Computed values

Task: estimate the AM05 result for a molybdenum-for-magnesium substitution in bridgmanite (magnesium metasilicate) (space group Pnma, no. 62) (substitution level 1/8).
Answer: total magnetization of the cell 2 Bohr magnetons and maximum local spin moment 1.594 Bohr magnetons

Task: estimate the MVS result for a film, in (001) orientation, of AgInSr3 (~11 Å thick ({110} of the parent tetragonal lattice), outermost In replaced by Tl) (remark: doubtful).
Answer: DOS within ~0.2 eV of E_F 0.786 states/eV per atom

Task: estimate the hybrid DFT (HSE06) result for rhombohedral Cr7Mo6(10-11) surface (space group R-3m, no. 166) (12.3 Å thick layer) (remark: doubtful: it includes the strain energy of another functional's geometry).
Answer: surface energy per unit area 3.20 J m-2

Task: estimate the hybrid DFT (HSE06) result for the neutral oxygen vacancy (site 2 of 5) in triclinic Li2Mo2O10U (space group P-1, no. 2) (30-atom supercell, elemental reference states) (remark: doubtful: it includes the strain energy of another functional's geometry).
Answer: energy of formation 4.96 eV

Q: What does hybrid DFT (HSE06) give for orthorhombic AlIn2NP2(010) surface (space group Imm2, no. 44) (9.8 Å thick layer)?
A: The calculated direct band gap is 0.753 eV.

Task: estimate the r2SCAN+SOC result for tetragonal AuCa2Sr(110) surface (space group P4mm, no. 99) (5.3 Å thick layer).
Answer: DOS within ~0.2 eV of E_F 0.873 states/eV per atom

Q: What does WC give for cubic MgRhZnZr(110) surface (space group F-43m, no. 216) (9.1 Å thick layer)?
A: The work function Φ is 3.83 eV.

Task: estimate the optB86b-vdW result for the (110) surface of Y3PdAg2 (space group P4/mmm) (7.5 Å film).
Answer: DOS within ~0.2 eV of E_F 0.891 states/eV per atom

Q: What does LC-ωPBE give for a vanadium-for-silver substitution in delafossite silver indium oxide (substitution level 1/13)?
A: The total magnetization of the cell is 2 Bohr magnetons and the maximum local spin moment is 1.888 Bohr magnetons.

Task: estimate the DFT (r2SCAN) result for rhombohedral Al2Mn2V3(10-11) surface (space group R-3m, no. 166) (3.5 Å thick layer) (remark: doubtful).
Answer: work function Φ 4.02 eV

Q: What does DFT (r2SCAN) give for the neutral palladium vacancy (site 1 of 2) in trigonal IrPdRu (space group P3m1, no. 156) (supercell of 54 atoms)?
A: The DOS within ~0.4 eV of E_F is 1.008 states/eV per atom.

Q: What does EV93 give for Na2NiFeF7 (space group Imma) (remark: not the ground state)?
A: The maximum local spin moment is 4.189 Bohr magnetons.
As measured, it has an ordered moment of 4.93 μB (for Fe, 4.2 K, neutron powder diffraction).

Q: What does hybrid DFT (HSE06) give for the (100) surface of Al5P2Sb3 (space group I-4m2) (4.2 Å film)?
A: The EA is 3.56 eV.

Q: What does r2SCAN+D4 give for the neutral sodium vacancy in hexagonal NaPRb2 (space group P6_3/mmc, no. 194) (32-atom supercell, elemental reference states)?
A: The energy of formation is 1.24 eV.

Q: What does AM05 give for a silicon-for-bismuth substitution in rhombohedral BiKLi6O6 (space group R-3m, no. 166) (substitution level 1/4) (remark: doubtful: it includes the strain energy of another functional's geometry)?
A: The energy of substitution is -2.84 eV.

Task: estimate the optB88-vdW result for tetragonal N5Ti2V2Zr(110) surface (space group I4/mmm, no. 139) (8.5 Å thick layer).
Answer: DOS within ~0.2 eV of E_F 0.589 states/eV per atom

Q: What does DFT (r2SCAN) give for tetragonal Au3Y4Zn(110) surface (space group P4/mmm, no. 123) (12.6 Å thick layer)?
A: The average nearest-neighbour interatomic distance is 3.004 Å, the slab thickness between the outermost nuclei is 10.19 Å and the shortest interatomic contact is 2.933 Å.

Q: What does DFT (r2SCAN) give for the (010) surface of Y3Pt2Ni (space group P21/m) (8.7 Å film)?
A: The work function Φ is 3.48 eV.

Task: estimate the EAM (force field) result for Ta7PbW8 (space group C2/m) (close pair).
Answer: pair binding energy (negative = bound) -1.547 eV

Q: What does MACE-MPA-0 (machine-learned potential) give for a sodium-for-vanadium substitution in A15 PdV3 (space group Pm-3n, no. 223) (substitution level 1/24)?
A: The energy of substitution is 3.08 eV.

Q: What does DFT (PBEsol) give for a copper-for-gold substitution in hexagonal Ag6AuPd (space group P-6m2, no. 187) (substitution level 1/6)?
A: The DOS within ~0.4 eV of E_F is 0.272 states/eV per atom.

Q: What does r2SCAN+SOC give for neutral antisite gold on the scandium sublattice in rhombohedral Al3AuSc2 (space group R-3m, no. 166) (supercell of 24 atoms)?
A: The DOS within ~0.4 eV of E_F is 0.594 states/eV per atom.

Task: estimate the SevenNet-l3i5 (machine-learned potential) result for the (101) surface of MnFeAl4 (space group P4/mmm) (11.3 Å film).
Answer: surface energy per unit area 1.71 J m-2

Q: What does r2SCAN-L give for a 2D sheet of monoclinic ordered HfS1.5Te0.5 (space group C2/m, no. 12) (N = 4 layers)?
A: The calculated direct band gap is 0.349 eV.